Pb5Zr4TiO15 (space group Cm)
functional: r2SCAN
electron polaron level below the CBM: 1.83 eV
energy gain on self-trapping of an excess electron: 0.77 eV

Ti10GaSb6 (space group P-31m)
functional: r2SCAN
crystallographic density Dx: 6.80 g cm⁻³
decomposition energy (negative if stable): 5 meV per atom
cohesive energy Ec: 4.39 eV per atom
density of states at the Fermi energy: 0.65 per eV per atom

Pt2Te (space group P63/mmc)
functional: r2SCAN
cell volume per atom: 19.6 A^3/atom

KSr2PbCuO4 (space group P-1)
functional: r2SCAN
compression modulus: 59 GPa

TlCd2O2(BO3) (space group Pbam)
functional: r2SCAN
ε∞ (r2SCAN): 4.64

AcWN3 (space group P41)
functional: HSE06
cell volume per atom: 13.4 A^3/atom

Hf2CuBi2 (space group I4/mmm)
functional: r²SCAN+rVV10
cell volume per atom: 23.6 A^3/atom

Hg(HF2)F·H2O (space group P21/m)
functional: G₀W₀@r²SCAN
theoretical G₀W₀ quasiparticle band gap: 5.61 eV

KAsF6 (space group R-3)
functional: r2SCAN
cell volume per atom: 13.8 A^3/atom
expt.: volume 14.17 Å³/atom (291 K, diffraction)

Ru6PdPt6Cu3Au5 (001) surface (space group Cm), slab: large
functional: r2SCAN
ΔE_H* (r2SCAN): 0.16 eV
ΔE_OOH* (r2SCAN): 4.43 eV
r2SCAN adsorption energy of H relative to that of OOH: -4.28 eV

Bi2GeO5 (310) surface (space group Cmc21), slab: large
functional: the study of adsorption in HSE06+D4 (starting from r²SCAN's structures)
ΔE_ads of H (HSE06-D4): -0.49 eV

Rb2Hf5TaN9 (space group Cm), (001) surface
functional: r2SCAN
remark: may be polar
surface energy per unit area: 0.38 J/m^2